According to DFT (PBEsol), tetragonal BiOCl (remark: the highest polar mode's) has a TO phonon frequency at Γ of 471 cm^-1.
According to G₀W₀@r2SCAN, plus r2SCAN's shift by spin-orbit coupling, TlAsSe2 [P21/c] (lattice parameters and atomic positions from r2SCAN+rVV10) has a calculated lowest direct bandgap of 1.71 eV.
According to revPBE+D3, Heusler Co2FeSi has a cell parameter a of 5.545 angstrom. Experiment gives it a = 5.64 Å (Heusler).
At the rVV10 level, zinc-blende GaP (remark: without LO-TO splitting) shows a maximum zone-center phonon frequency (no LO-TO splitting) of 341 cm^-1. As measured, it has a highest zone-centre phonon of 365 cm⁻¹ (zincblende, quoted experimental phonon frequency).
According to PBE+D3, InI [Cmcm] (remark: of the electrons alone, at long wavelengths) has an index of refraction (n) of 3.16 and an optical birefringence of 0.275.
At the r2SCAN+U level, orthoferrite YFeO3 shows a volume of 11.3 Å³ per atom. When it is measured, the volume is 11.19 Å³/atom (diffraction).
At the DFT (PBEsol) level, B2 TmAu shows a volume of 21.4 Å³ per atom. Experiment gives it a volume of 21.80 Å³/atom (diffraction).
At the r2SCAN0 level, Ag2GeS3 [Cmc21] shows a volume of 22.4 Å³ per atom. Measurements on it find a volume of 22.06 Å³/atom (diffraction).
At the HSEsol level, orthorhombic perovskite LaGaO3 shows a calculated E_gap of 5.66 eV. When it is measured, the band gap is 4.4 eV (orthorhombic perovskite).
According to r2SCANh, K2AgVS4 [Fddd] has a cell parameter a of 5.813 angstrom, a unit-cell edge length b of 13.023 angstrom and a length of lattice vector c of 22.255 angstrom. In the lab, K2AgVS4 (Fddd) shows a = 5.807, b = 12.939, c = 22.296 Å (diffraction, on the paper's own axes).
At the rVV10 level, the lead tantalum selenide PbTaSe2 [P-6m2] shows a cell parameter a of 3.510 angstrom and a length of lattice vector c of 9.550 angstrom. In the lab, it shows a = 3.44, c = 9.35 Å (diffraction).
According to MS2, ZrSiO4 [I41/amd] has a calculated lowest direct bandgap of 5.25 eV.